Simulation summary

compound, space group, case, expt., functional, remark, result
hexagonal LuRu5, P6/mmm, -, -, r2SCAN, -, net moment 0.80 μB per atom
MoB2, P63/mmc, +2.25% uniaxial strain along [1-100], unstrained MoB2 (P6/mmm): volume = 8.36 Å³/atom (diffraction), r2SCAN, -, volume 9.3 Å³ per atom
orthorhombic SnGe5, Imm2, +0.8% biaxial strain in the (100) plane, -, PBEsol, -, lattice constant a 4.099 Å; lattice constant b 12.45 Å; lattice constant c 5.881 Å; density 5.331 g/cm³; mean distance to the nearest neighbour 2.501 Å; shortest distance from Ge to its first shell of neighbours 2.477 Å
h-boron nitride, P6_3/mmc, -, volume = 9.04 Å³/atom (diffraction), LDA, -, volume 8.7 Å³ per atom
monoclinic InGa3Al2Sb6, Cm, "-2.4% uniaxial strain along [010], other dimensions held", -, HSE06@PBE, -, calculated band gap 0.87 eV
W, Im-3m, -, volume = 15.85 Å³/atom (diffraction), WC, -, volume 15.8 Å³ per atom
SnReS2Se2, -, sheet, -, WC, doubtful, work function 5.19 eV
Fe3AlH, Pm-3m, no spin, -, PBEsol, -, density of states within about 0.4 eV of the Fermi level 1.713 states/eV per atom; energy relative to the ferromagnetic start 246.4 meV per Fe atom
monoclinic Ga3AlN2P2, Cm, -, -, PET-MAD-S 1.6 (machine-learned potential), without LO-TO splitting, top optical phonon 690 cm⁻¹
rhombohedral LaBiAl2O6, R32, -, -, HSE06@PBE, -, calculated smallest direct gap 3.923 eV
monoclinic Ru4PdNi3Si4, Pm, -0.5% uniaxial strain along [010], -, r2SCAN, -, longest distance from Ru to its first shell of neighbours 2.945 Å; mean transverse strain 0.208 %
rhombohedral Ti3HfCN3, R3m, -, -, PET-OMAD-S (machine-learned potential), -, energy of formation -1.71 eV per atom
orthorhombic La2PtAu, Amm2, +1.2% shear strain between [010] and [100], -, PBEsol, -, mean distance to the nearest neighbour 3.040 Å; shortest distance from Pt to its first shell of neighbours 3.033 Å; longest distance from Pt to its first shell of neighbours 3.235 Å
chromium(III) chloride (CrCl3), -, two-dimensional crystal, -, PBE, -, electron affinity 5.00 eV
cubic zinc oxide (ZnO), F-43m, -, "ZnO (P63mc): volume = 11.90 Å³/atom (293 K, diffraction)", r2SCAN, -, volume 11.8 Å³ per atom
tetragonal InAl2F9, P4/mmm, at 3 GPa, -, HSE06, -, calculated band gap 7.27 eV
AuTlTe2, I-4m2, -2.25% biaxial strain in the (001) plane, -, PBEsol+D4, "doubtful: the average over energy may be far from the value at the Fermi level itself, and can even change the other way", density of states within about 0.2 eV of the Fermi level 0.454 states/eV per atom
monoclinic YGaO3, C2/m, -, -, PBEsol, -, volume 13.4 Å³ per atom
tetragonal Cu2InGaTe4, I-4, -, -, PBEsol, doubtful: the gap is so narrow that the bands may be inverted, mean electron mass 0.03 electron masses
As2PBr, P3m1, -, -, PBE+D3(BJ), -, density of states within about 0.4 eV of the Fermi level 0.344 states/eV per atom
tetragonal Li2TaNbO6, P4/m, -, -, r2SCAN, -, mean electron mass 0.48 electron masses
tetragonal Mg2ZnO3, P4/mmm, -, -, rev-vdW-DF2, -, energy of formation -2.05 eV per atom
CdO, Fm-3m, -, volume = 12.94 Å³/atom (diffraction), r2SCAN+D3(BJ), -, volume 12.9 Å³ per atom
rhombohedral potassium arsenite (KAsO2), R-3m, -, -, r2SCAN, -, lowest optical phonon at the zone centre (negative if imaginary) -268.7 cm⁻¹
cubic lead telluride (PbTe), Fm-3m, at 4 GPa, "PbTe (Fm-3m) at ambient pressure: Young's modulus = 58 GPa, C11 = 107.2 GPa (single crystal, 298 K, adiabatic), C12 = 7.64 GPa (single crystal, 303.2 K); PbTe (cubic, Fm-3m) at ambient pressure: shear modulus = 22 GPa (polycrystal, 293 K, isotropic average from single-crystal data), Poisson's ratio = 0.27 (293 K, polycrystal average from single-crystal data); PbTe (rock salt, Fm-3m) at ambient pressure: C44 = 13.22 GPa (300 K)", PBE, -, shear modulus (Hill average) 29.34 GPa; Young's modulus (Hill average) 74.95 GPa; elastic constant C11 153.5 GPa; elastic constant C12 7.38 GPa; elastic constant C44 14.19 GPa; Poisson's ratio (Hill average) 0.277
hexagonal Nb2S3Se, P-6m2, P-6m2 order with 15% unlike pairs, -, PBE, doubtful: it includes the strain energy of another functional's geometry, energy of formation -0.98 eV per atom
trigonal Hf2InS3, P-3m1, -, -, PBE, -, density of states within about 0.2 eV of the Fermi level 0.449 states/eV per atom
orthorhombic Si3C2Ge, Pmm2, "+1.6% biaxial strain in the (010) plane, other dimensions held", -, PET-OMat-S (machine-learned potential), -, "energy relative to the unstrained cell 5.929 meV/atom; mean in-plane stress, positive in tension 4.579 GPa"
tetragonal Ta3WMo4N4, P4mm, -0.75% biaxial strain in the (001) plane, -, LDA, -, calculated band gap 0.00 eV
tetragonal BaNdV2O5, P4/mmm, -, -, PBEsol, "doubtful: the run may have ended in a false, metastable or unconverged electronic or spin state", density of states within about 0.2 eV of the Fermi level 1.390 states/eV per atom
monoclinic AuAg2Cu2In7, P2, at 2 GPa, -, LAK, -, density of states within about 0.4 eV of the Fermi level 0.340 states/eV per atom
InBr, Cmcm, -1% uniaxial strain along [100], "InBr (Cmcm): a = 4.46, b = 12.39, c = 4.73 Å (diffraction, on the paper's own axes); unstrained InBr (orthorhombic, Cmcm): density = 4.96 g/cm³", rev-vdW-DF2, -, lattice constant a 4.464 Å; lattice constant b 12.35 Å; lattice constant c 4.659 Å; density 5.035 g/cm³; mean distance to the nearest neighbour 3.037 Å; shortest distance from In to its first shell of neighbours 3.037 Å